{"compound": "LaY4", "space_group": "R-3m", "method": "MS-PBEl", "density of states within about 0.2 eV of the Fermi level [states/eV per atom]": 1.591}
{"compound": "ZrGaAl2", "space_group": "I4/mmm", "method": "PET-OMAD-S (machine-learned potential)", "energy of formation [eV/atom]": -0.51}
{"compound": "Cu3Ti", "space_group": "Pmmn", "method": "DFT-HSE06", "volume [Å³/atom]": 12.9}
{"compound": "C8H5FN2O6", "space_group": "P-1", "method": "rVV10", "lowest optical phonon at the zone centre (negative if imaginary) [cm⁻¹]": 24.71}
{"compound": "C8H12Cl4N4O2V2", "space_group": "P-1", "system": "P = 1 GPa", "method": "SCAN+rVV10", "net moment [μB/atom]": 0.06}
{"compound": "NbZrN2", "space_group": "C2/m", "method": "DFT-r2SCAN", "energy of formation [eV/atom]": -1.58}
{"compound": "Mg2ZnAl", "space_group": "Amm2", "method": "PET-OMat-S (machine-learned potential)", "shear modulus (Hill average) [GPa]": 19.86, "Young's modulus (Hill average) [GPa]": 52.45, "energy relative to the P63/mmc structure [meV/atom]": -65.66, "Poisson's ratio (Hill average)": 0.321, "longitudinal speed of sound in a polycrystal [km/s]": 4.931, "transverse speed of sound in a polycrystal [km/s]": 2.535}
{"compound": "B5P2BiSb2", "space_group": "R3m", "method": "vdW-DF3-opt1", "remark": "doubtful: it includes the strain energy of another functional's geometry", "energy of formation [eV/atom]": 0.29}
{"compound": "InAlPBi", "space_group": "P3m1", "method": "SevenNet-l3i5 (machine-learned potential)", "energy of formation [eV/atom]": -0.10}
{"compound": "Rh5Al3", "space_group": "Cmmm", "method": "DFT-HSE06", "density of states within about 0.2 eV of the Fermi level [states/eV per atom]": 0.277}
{"compound": "Co2PdSi2", "space_group": "P3m1", "method": "DFT-PBEsol", "volume [Å³/atom]": 13.2}
{"compound": "ScCoC2", "space_group": "P4/nmm", "method": "SOGGA", "energy of formation [eV/atom]": -0.40}
{"compound": "Co3Pd2Ni3", "space_group": "P3m1", "method": "TM", "density of states within about 0.2 eV of the Fermi level [states/eV per atom]": 1.091, "spin polarisation near the Fermi level [%]": -70.16, "largest spin moment on one atom [μB]": 1.882}
{"compound": "YRu4Si6", "space_group": "I-42m", "system": "-3% uniaxial strain along [110]", "method": "DFT-r2SCAN", "volume [Å³/atom]": 15.9}
{"compound": "C7H7BrN2S", "space_group": "P-1", "system": "P = 2 GPa", "measured": "C7H7BrN2S (P-1) at ambient pressure: volume = 11.90 Å³/atom (100 K, diffraction)", "method": "PET-OMAD-S+D3(BJ) (machine-learned potential)", "volume [Å³/atom]": 9.9}
{"compound": "Sc2PtGa", "space_group": "P4/mmm", "method": "MS-B86bl", "density of states within about 0.2 eV of the Fermi level [states/eV per atom]": 0.418, "mean Fermi velocity [10⁵ m/s]": 5.463}